First-principles data

Formula	Space group	experiment	Functional	Remark	B0 [GPa]
cubic Cu4AgTi	F-43m	-	EAM (force field)	-	114
orthorhombic WZrSi	Fmmm	-	PET-OMat-S (machine-learned potential)	-	187
Al2SiS	I-42d	-	PET-MAD-S 1.6 (machine-learned potential)	-	71
K2Pt3Se4	Fmmm	-	DFT-PBEsol	-	23
Pd2AuZn6	P-62m	-	MACE-MPA-0 (machine-learned potential)	-	101
triclinic Pb3Sn5O12	P1	-	DFT-PBEsol	-	84
orthorhombic In2AgBaGe	Imm2	-	PET-OMat-S (machine-learned potential)	-	40
triclinic CdZnBe4Se6	P1	-	DFT-PBEsol	-	71
orthorhombic CdZnLa2Cs2Se6	Amm2	-	PET-OMat-S+D3(BJ) (machine-learned potential)	-	22
tetragonal AlGaSc2N4	P4/mmm	-	PET-MAD-S 1.6 (machine-learned potential)	-	213
cubic Ba2AsTaO6	Fm-3m	-	SevenNet-0+D3(BJ) (machine-learned potential)	-	158
triclinic TaS2IBr	P-1	-	rVV10	-	26
tetragonal Ni3Sc5	P4/mmm	-	DFT-PBEsol	-	85
orthorhombic SnZn2AgSr	Imm2	-	DFT-PBEsol	-	58
monoclinic RuMnP4	P2/m	-	MACE-MPA-0 (machine-learned potential)	-	161
monoclinic NbScO4	C2/c	-	DFT-PBEsol	-	163
cubic Al8NiCu3	Pm-3m	-	DFT-HSE06	-	103
CoNi5	Cmmm	-	DFT-PBEsol	-	232
orthorhombic GaInW2O8	Imm2	-	DFT-PBEsol	-	207
Pt2NiRu5	I4/mmm	-	DFT-PBEsol	-	315
cubic AgCu5	F-43m	-	DFT-HSE06	-	109
IrGa2	Immm	-	DFT-PBEsol	-	152
trigonal InPdAu2Cu	P3m1	-	SevenNet-0 (machine-learned potential)	-	105
FrK3Cl4	Cmmm	-	PET-MAD-S 1.6 (machine-learned potential)	-	17
TaZr3Ga2	Fmm2	-	DFT-PBEsol	-	135
tetragonal Fe3TiTaSc	I4/mmm	-	PET-OMat-S (machine-learned potential)	-	168
orthorhombic NbAg3Se2Te2	Cmm2	-	DFT-HSE06	-	19
tetragonal Sn2Ni2PbO7	I4/mmm	-	SevenNet-0 (machine-learned potential)	not the ground state	155
monoclinic Ga3Zn3SbAs2S3	Cm	-	PET-OMat-S (machine-learned potential)	-	57
orthorhombic Sn2Mn4Mg4SiGe	Imm2	-	DFT-PBEsol	-	80
CoSi	P63/mmc	CoSi (P213): bulk modulus 207 GPa	DFT-PBEsol	-	199
monoclinic Ta2SrSO5	Cm	-	DFT-PBEsol	-	82